First-principles data

Calculations on pyrite-type PtBi2 (Pa-3) with DFT-r2SCAN yield an average volume per atom of 25.9 Å³ per atom. In experiments on it, the volume is 25.09 Å³/atom (diffraction). Calculations on BaHfO$_{6}$SrTi (P4/mmm, no. 123) with MACE-MPA-0 (machine-learned potential) yield a softest optical mode frequency at q = 0 (negative if unstable) of -252.5 cm^-1.